{"formula": "C₄H₆N₆O₃", "sg": "C2/c, #15", "case": "at 3 GPa", "measured": "C4H6N6O3 (C2/c) at ambient pressure: volume 9.76 Å³/atom (100 K, diffraction)", "xc": "r2SCAN+D3(BJ)", "volume per atom [A^3/atom]": 8.2}
{"formula": "Al₂CrTa₃C₂", "sg": "P3m1, #156", "xc": "PBEsol", "density of electronic states g(E) within roughly 0.2 eV on either side of the Fermi level [states/eV per atom]": 0.404, "Voigt–Reuss–Hill shear modulus [GPa]": 128.3, "Young's modulus (Voigt–Reuss–Hill average) [GPa]": 317.3, "elastic stiffness coefficient c11 [GPa]": 356.0, "elastic stiffness coefficient c12 [GPa]": 115.0, "elastic stiffness coefficient c13 [GPa]": 133.7}